crystal	space group	theory	result	experiment
rhombohedral AuGaSe2	R3m	MACE-MPA-0 (machine-learned potential)	c44 5.03 GPa; polycrystalline Poisson's ratio ν (Hill average) 0.386; longitudinal sound velocity v_l (polycrystalline) 2.604 km/s; aggregate shear-wave velocity V_S 1.122 km/s; elastic-constant Debye temperature T_D 125.2 K	-
rhombohedral Co3IrSi4	R3	GFN1-xTB (tight binding)	c44 66.35 GPa; polycrystalline Poisson's ratio ν (Hill average) 0.339; longitudinal sound velocity v_l (polycrystalline) 5.603 km/s; aggregate shear-wave velocity V_S 2.769 km/s; elastic-constant Debye temperature T_D 400.2 K	-
trigonal SrTiI2	P-3m1	SevenNet-l3i5 (machine-learned potential)	c44 19.27 GPa; polycrystalline Poisson's ratio ν (Hill average) 0.326; longitudinal sound velocity v_l (polycrystalline) 2.723 km/s; aggregate shear-wave velocity V_S 1.384 km/s; elastic-constant Debye temperature T_D 147.9 K	-
trigonal Al3NP2	P3m1	DFT (PBEsol)	c44 41.88 GPa; polycrystalline Poisson's ratio ν (Hill average) 0.300; hardness (Vickers, empirical estimate) 7.115 GPa; longitudinal sound velocity v_l (polycrystalline) 8.002 km/s; aggregate shear-wave velocity V_S 4.274 km/s; elastic-constant Debye temperature T_D 554.6 K	-
cubic PtAg3	Pm-3m	vdW-DF2	c44 37.19 GPa; polycrystalline Poisson's ratio ν (Hill average) 0.373; longitudinal sound velocity v_l (polycrystalline) 3.261 km/s; aggregate shear-wave velocity V_S 1.467 km/s; elastic-constant Debye temperature T_D 183.4 K	-
rhombohedral CdZnGe2O6	R3	MACE-MPA-0 (machine-learned potential)	c44 18.54 GPa; polycrystalline Poisson's ratio ν (Hill average) 0.307; longitudinal sound velocity v_l (polycrystalline) 4.960 km/s; aggregate shear-wave velocity V_S 2.618 km/s; elastic-constant Debye temperature T_D 390.2 K	-
hexagonal CoCu	P-6m2	PET-OMat-S (machine-learned potential)	c44 48.44 GPa; polycrystalline Poisson's ratio ν (Hill average) 0.331; longitudinal sound velocity v_l (polycrystalline) 5.362 km/s; aggregate shear-wave velocity V_S 2.696 km/s; elastic-constant Debye temperature T_D 400.6 K	-
NaBiTi2O6	P4/mmm	MACE-MPA-0 (machine-learned potential)	c44 78.10 GPa; polycrystalline Poisson's ratio ν (Hill average) 0.288; longitudinal sound velocity v_l (polycrystalline) 6.927 km/s; aggregate shear-wave velocity V_S 3.777 km/s; elastic-constant Debye temperature T_D 549.4 K	-
rhombohedral Sb2S3	R-3m	PET-OMat-S+D3(BJ) (machine-learned potential)	c44 20.93 GPa	-
4H-Si	-	GFN1-xTB (tight binding)	c44 37.88 GPa; polycrystalline Poisson's ratio ν (Hill average) 0.268; hardness (Vickers, empirical estimate) 6.914 GPa; longitudinal sound velocity v_l (polycrystalline) 8.256 km/s; aggregate shear-wave velocity V_S 4.648 km/s; elastic-constant Debye temperature T_D 549.4 K	Si (Fd-3m): microindentation hardness = 1100 kgf/mm² (293 K, as cast), longitudinal speed of sound = 9101 m/s, transverse speed of sound = 5.35 km/s (298 K, isotropic average from elastic moduli); Si (amorphous): Poisson's ratio = 0.22 (298 K); Si (phase not stated): Debye temperature = 645 K (listed as high-temperature value)
Ta4Ag	I4/mmm	EAM (force field)	c44 82.82 GPa	-
tetragonal Ba2TiNbO6	P4/mmm	SevenNet-0 (machine-learned potential)	c44 82.00 GPa	-
wurtzite InAs	P63mc	r²SCAN+SOC	c44 23.28 GPa; polycrystalline Poisson's ratio ν (Hill average) 0.287; hardness (Vickers, empirical estimate) 4.250 GPa; longitudinal sound velocity v_l (polycrystalline) 4.128 km/s; aggregate shear-wave velocity V_S 2.255 km/s; elastic-constant Debye temperature T_D 245.2 K	InAs (F-43m): Poisson's ratio = 0.282 (isotropic average of measured elastic constants), longitudinal speed of sound = 4.35 km/s, transverse speed of sound = 2.35 km/s, Debye temperature = 248 K; InAs (sphalerite, F-43m): Knoop hardness = 3.77 GPa
Hf3ZrCN3	R3m	PET-OMat-S (machine-learned potential)	c44 163.3 GPa; polycrystalline Poisson's ratio ν (Hill average) 0.244; longitudinal sound velocity v_l (polycrystalline) 6.072 km/s; aggregate shear-wave velocity V_S 3.533 km/s; elastic-constant Debye temperature T_D 509.5 K	-
Mo	-	DFT (PBE)	c44 102.5 GPa; polycrystalline Poisson's ratio ν (Hill average) 0.299; longitudinal sound velocity v_l (polycrystalline) 6.453 km/s; aggregate shear-wave velocity V_S 3.454 km/s; elastic-constant Debye temperature T_D 457.6 K	C44 = 110 GPa (bcc, single crystal, 298 K), Poisson's ratio = 0.293 (fiber), longitudinal speed of sound = 6.37 km/s (bcc, at 2.25 MHz), transverse speed of sound = 3505 m/s (293 K), Debye temperature = 375 K (calorimetric, heat capacity fit)
LiInSe2	P3m1	DFT (PBEsol)	c44 7.90 GPa; polycrystalline Poisson's ratio ν (Hill average) 0.335; longitudinal sound velocity v_l (polycrystalline) 3.201 km/s; aggregate shear-wave velocity V_S 1.594 km/s; elastic-constant Debye temperature T_D 180.5 K	LiInSe2 (Pna21): Debye temperature = 265 K (calorimetric, adiabatic microcalorimetry from 2 K)